DFT results

compound  space group  case  functional  remark  result  experiment
NaAuC2  P4/mmm  -  r²SCAN  -  shear modulus (Hill average) 25.17 GPa; Young's modulus (Hill average) 65.13 GPa; Poisson's ratio (Hill average) 0.294  -
SrPdNiSb2(100) surface  P4/nmm  4.5 Å thick film  PBEsol  -  work function 3.80 eV  -
Pb2CdSeTe2(110) surface  C2/m  12.5 Å thick film  r²SCAN  -  ionization energy 4.99 eV  -
RuNi4Si10  C2/m  Pt substituting for Ni (site 2 of 2), 1 in 12  PBEsol+DMFT  -  largest lasting moment of a d shell in the paramagnet 0.040 μB; largest instantaneous moment of a d shell 1.343 μB  -
Ti2Se3  P21/m  neutral Ti self-interstitial, 30-atom supercell  PBEsol  -  density of states within about 0.4 eV of the Fermi level 0.700 states/eV per atom  -
chalcopyrite copper indium telluride  -  substitutional Zr impurity at the In site, 1 in every 10 substituted  r²SCAN+D3(BJ)-ATM  -  net spin moment of the cell 1 μB; largest spin moment on one atom 0.595 μB  -
SrPd6Si4  P-6m2  Pt substituting for Pd (12-fold site), 1 in 18  r²SCAN  -  substitution energy -0.28 eV  -
InCu3O2  Cmce  -  PBEsol  without LO-TO splitting  highest zone-center phonon frequency 630 cm-1  -
AgAu3Cu2Sn2  Pm  neutral antisite Au on the Cu sublattice (next to 2 Ag, 3 Au, 2 Cu and 3 Sn), 32-atom supercell  r²SCAN  -  density of states within about 0.4 eV of the Fermi level 0.315 states/eV per atom  -
hcp indium  P63/mmc  -  PET-MAD-S 1.6 (machine-learned potential)  -  volume 26.1 Å³/atom  In (I4/mmm): volume 26.14 Å³/atom (diffraction)
Zr2AuAg  P4/mmm  -  PBEsol  without LO-TO splitting  highest zone-center phonon frequency 170 cm-1  -
FeNi2  I4/mmm  -  EAM (force field)  without LO-TO splitting  highest zone-center phonon frequency 431 cm-1  -
Zr5Ga3O  P63/mcm  substitutional Pb impurity at the Zr site (17-fold site), 1 in every 20 substituted  r²SCAN  -  lattice constant a 8.090 Å; lattice constant c 5.738 Å; mean distance from the doped site to its 2 nearest neighbours 2.834 Å; change in volume per atom 1.047 %  -
Cs2Rb2HgBi2  R-3m  -  HSE06  -  calculated smallest direct gap 0.995 eV  -
ordered Ga0.25Al0.75As0.5Sb0.5  P-4m2  neutral Ga self-interstitial, 32-atom supercell  PBEsol  -  calculated widest gap near the Fermi level 0.657 eV; calculated gap between filled and empty levels 0.000 eV  -
V2IrCoGe2  Pm  substitutional Nb impurity at the vanadium site (site 2 of 8), 1 in every 16 substituted  AM05  doubtful: it includes the strain energy of another functional's geometry  substitution energy -0.13 eV  -
LiCd2La3Pd3  Amm2  -  PET-OMAD-S (machine-learned potential)  -  transverse speed of sound in a polycrystal 1.681 km/s; elastic Debye temperature 198.8 K  -
Hf2PtSe3Te3  -  neutral Te monovacancy (site 1 of 3) in a sheet, 27-atom simulation cell, with respect to the elemental phases  HSE06  doubtful: it includes the strain energy of another functional's geometry  formation energy 0.99 eV  -
ordered Cs1.5K0.25Na0.25S  I-42m  -  LDA  doubtful: the cell and its end members may not have kept one structure  energy of mixing from Cs3KS2 and Cs3NaS2 in the P-4m2 structure -1.873 meV/atom  -
ScAl2N3  P3m1  neutral N monovacancy (site 4 of 6), 48-atom supercell  PBEsol  -  mean outward shift of the defect site's first shell of neighbours -0.021 Å; largest shift of a host atom 0.127 Å  -
NbMo3C2N2  P-6m2  neutral Nb-on-Mo antisite (next to 3 C and 3 N), 32-atom cell, from the pure elements  r²SCAN+D3(BJ)  -  formation energy -0.94 eV  -
RbK2Bi  P-6m2  -  PBEsol  without LO-TO splitting  highest zone-center phonon frequency 119 cm-1  -
θ-Al2O3  C2/m  Mo substituting for Al (6-fold site), 1 in 12  HSE06  -  calculated widest gap near the Fermi level 3.822 eV; calculated gap between filled and empty levels 3.822 eV; net spin moment of the cell 3 μB  undoped Al2O3 (θ, C2/m): band gap 7.4 eV
CaMgIn  P31m  neutral antisite Mg on the Ca sublattice, 27-atom supercell  HSE06  -  density of states within about 0.4 eV of the Fermi level 0.465 states/eV per atom  -